First-principles data

C8H10 (space group Pbca) (-3% biaxial strain in the (100) plane) was studied in rVV10 (remark: doubtful: two programs disagree under rVV10), where its mean atomic volume equals 8.9 Å³ per atom. In the lab, unstrained C8H10 (Pbca) shows a volume of 9.77 Å³/atom (150 K, diffraction).
Within optB88-vdW, orthorhombic LaAuCu<sub>2</sub> (space group Cmcm) is found to have a DOS near E<sub>F</sub> (about ±0.2 eV) of 0.535 states/eV per atom.
Within PBEsol, monoclinic CaCdNb<sub>4</sub>O<sub>12</sub> (space group C2/m) (ε_[010] = -1%, uniaxial) (remark: doubtful) is found to have a hole effective mass m<sub>h</sub>* harmonically averaged over directions of 1.359 m₀.
Within HSE06, tetragonal ZrTi<sub>2</sub>Mo (space group P4/mmm) is found to have a calculated band gap of 0.00 eV.
hexagonal ordered Mo<sub>0.5</sub>W<sub>0.5</sub>N<sub>2</sub> (space group P-6m2) was studied in r2SCAN, where its hole effective mass m<sub>h</sub>* harmonically averaged over directions equals 0.427 m₀.
Within r2SCAN, cubic Ni<sub>6</sub>BBi<sub>2</sub> (space group Fm-3m) (ε_[110] = -1%, uniaxial) is found to have a mean atomic volume of 13.0 Å³ per atom.
monoclinic Nb<sub>3</sub>Mo<sub>2</sub>CrC<sub>2</sub>N<sub>4</sub> (space group Cm) was studied in r2SCAN, where its lattice parameter a equals 12.39 angstrom, its lattice parameter b equals 2.899 angstrom, its length of lattice vector c equals 7.568 angstrom, its mass density equals 8.081 g/cm^3, its average distance from each atom to its closest neighbor equals 2.144 angstrom and its cell angle beta (conventional cell) equals 114.4 °.
rhombohedral BePb<sub>3</sub>Te<sub>3</sub>S (space group R3m) was studied in r2SCAN, where its hole effective mass m<sub>h</sub>* harmonically averaged over directions equals 0.375 m₀.
cubic CaZn<sub>7</sub>O<sub>12</sub> (space group Im-3) was studied in r2SCAN, where its DOS near E<sub>F</sub> (about ±0.4 eV) equals 0.706 states/eV per atom.
Within r2SCAN, monoclinic Ag<sub>2</sub>Cu<sub>5</sub> (space group C2/c) is found to have a mass density of 9.567 g/cm^3, an average distance from each atom to its closest neighbor of 2.566 angstrom, a lattice parameter a of 11.94 angstrom, a lattice parameter b of 4.557 angstrom, a length of lattice vector c of 6.817 angstrom and a cell angle beta (conventional cell) of 93.28 °.
tetragonal FePd<sub>3</sub> (space group P4/mmm) was studied in OFR2, where its DOS near E<sub>F</sub> (about ±0.4 eV) equals 0.961 states/eV per atom and its maximum site-projected spin moment equals 3.352 μ_B. In experiments on FePd3 (Cu3Au type, Pm-3m), the ordered moment is 2.86 μB (for Fe).
Within SevenNet-0 (machine-learned potential), tetragonal PbLaN (space group P4/nmm) is found to have a B<sub>0</sub> of 22 GPa.
CdSiN2 (space group I-42d) (+1.2% biaxial strain in the (001) plane) was studied in r2SCAN (remark: doubtful), where its hole effective mass m<sub>h</sub>* harmonically averaged over directions equals 1.058 m₀.
hexagonal VAu<sub>2</sub> (space group P6/mmm) was studied in PBEsol (remark: not the ground state; doubtful), where its DOS near E<sub>F</sub> (about ±0.2 eV) equals 0.686 states/eV per atom, its average Fermi velocity equals 3.050 10⁵ m/s, its polycrystalline shear modulus in the Voigt-Reuss-Hill approximation equals 49.08 GPa, its modulus of elasticity (Hill average) equals 135.8 GPa, its elastic tensor component C<sub>11</sub> equals 290.8 GPa and its elastic tensor component C<sub>12</sub> equals 211.2 GPa.
RuGe (space group C2/m) (-1% uniaxial strain along [001]) was studied in optPBE-vdW, where its DOS near E<sub>F</sub> (about ±0.2 eV) equals 0.675 states/eV per atom.
WMoS6 (space group P3m1) was studied in r2SCAN, where its mass density equals 3.567 g/cm^3, its average distance from each atom to its closest neighbor equals 2.157 angstrom, its lattice parameter a equals 6.652 angstrom, its length of lattice vector c equals 17.20 angstrom and its mean first-shell distance ⟨R⟩ for the S site equals 2.157 angstrom.
Within PBEsol, rhombohedral zinc silicon nitride (ZnSiN<sub>2</sub>) (space group R3m) is found to have an elastic tensor component C<sub>13</sub> of 96.11 GPa, an elastic tensor component C<sub>33</sub> of 369.4 GPa, an elastic tensor component C<sub>44</sub> of 78.93 GPa, a VRH Poisson's ratio of 0.284, a polycrystalline longitudinal elastic wave velocity v<sub>l</sub> of 8.023 km/s and an aggregate shear-wave velocity V<sub>S</sub> of 4.408 km/s.
tetragonal Fe<sub>5</sub>CoPd<sub>2</sub>Ni<sub>2</sub> (space group P4/mmm) ((001) biaxial strain, ε<sub>∥</sub> = +2%, ε<sub>⊥</sub> = 0) was studied in r2SCAN, where its net magnetization equals 1.97 μB per atom.
orthorhombic C<sub>3</sub>Si<sub>5</sub> (space group Pmm2) was studied in vdW-DF3-opt1 (remark: doubtful: it includes the strain energy of another functional's geometry), where its formation energy equals 0.49 eV atom⁻¹.
rhombohedral Sb<sub>4</sub>MnSe<sub>8</sub> (space group R-3m) was studied in PBEsol, where its lattice parameter a equals 7.783 angstrom, its length of lattice vector c equals 18.51 angstrom, its mass density equals 6.022 g/cm^3, its average distance from each atom to its closest neighbor equals 2.692 angstrom, its minimum distance from Sb to its nearest neighbors equals 2.807 angstrom and its maximum first-shell bond length around antimony equals 2.872 angstrom.
triclinic Rb<sub>2</sub>K<sub>2</sub>Ag<sub>2</sub>AsP (space group P1) (P1 site ordering, fraction of unlike pairs = 50%) was studied in Hartree-Fock (remark: doubtful: it includes the strain energy of another functional's geometry), where its ΔE vs. Pm order equals 0.329 meV per atom.
Within r2SCAN+rVV10, orthorhombic LaNi<sub>3</sub>PtGa<sub>6</sub> (space group Amm2) is found to have a formation energy of -0.58 eV atom⁻¹.
Within r2SCAN, hexagonal Ni<sub>7</sub>Cu<sub>2</sub> (space group P-62m) (remark: doubtful) is found to have an elastic tensor component C<sub>44</sub> of 44.96 GPa, a VRH Poisson's ratio of 0.339, a polycrystalline longitudinal elastic wave velocity v<sub>l</sub> of 5.628 km/s, an aggregate shear-wave velocity V<sub>S</sub> of 2.777 km/s and a θ<sub>D</sub>^el of 419.4 K.
trigonal Co<sub>2</sub>NiAg<sub>3</sub> (space group P3m1) (-1% (0001) biaxial strain) was studied in EAM (force field), where its strain energy per atom equals 2.227 meV per atom and its avg. in-plane stress (+ = tension) equals -2.542 GPa.
Within PET-MAD-S 1.6 (machine-learned potential), Sn5STe4 (space group C2/m) is found to have a formation energy of -0.29 eV atom⁻¹.
Within PBEsol, orthorhombic SrLaCd<sub>2</sub>Si<sub>2</sub> (space group Pmma) is found to have a formation energy of -0.43 eV atom⁻¹.
Within PBEsol+DMFT, orthorhombic NiRu<sub>3</sub>Co<sub>2</sub> (space group Amm2) (+1.5% (100) biaxial strain) is found to have a maximum PM-phase persistent d-shell moment of 0.650 μ_B, a largest instantaneous d-electron local moment of 1.621 μ_B and a quasiparticle mass enhancement of 1.688.
CaB2O3F2 (space group P31m) was studied in WC, where its mean atomic volume equals 9.2 Å³ per atom.
Within MACE-MPA-0 (machine-learned potential), orthorhombic BaFePdP<sub>2</sub> (space group F222) is found to have a B<sub>0</sub> of 71 GPa.
Within PET-OMat-S (machine-learned potential), monoclinic Sr<sub>2</sub>MgNbO<sub>6</sub> (space group C2/m) (-1.5% (001) biaxial strain) is found to have a strain energy per atom of 3.797 meV per atom and an avg. in-plane stress (+ = tension) of -3.038 GPa.
rhombohedral Zr<sub>2</sub>VCr<sub>2</sub>N<sub>5</sub> (space group R3m) was studied in PBEsol, where its net magnetization equals 0.43 μB per atom.
Within BEEF-vdW, D019 Fe<sub>3</sub>Ge (space group P6<sub>3</sub>/mmc) is found to have a net magnetization of 1.64 μB per atom. Experimentally, Fe3Ge (P63/mmc) has a saturation moment per atom of 1.43 μB (Ni3Sn type).